Simulation summary

Crystal & Space group & Case & Method & Cell volume per atom [Å3/atom] & measured \\
\hline
half-Heusler ZrPdSn & - & biaxially strained by +2% in the (111) plane & PET-MAD-S 1.6 (machine-learned potential) & 21.9 & unstrained ZrPdSn (F-43m): volume = 21.05 Å³/atom (diffraction) \\
L11 PtCu & R$\bar{3}$m, No. 166 & biaxially strained by +3% in the (11$\bar{2}$0) plane & HSE03 & 14.3 & - \\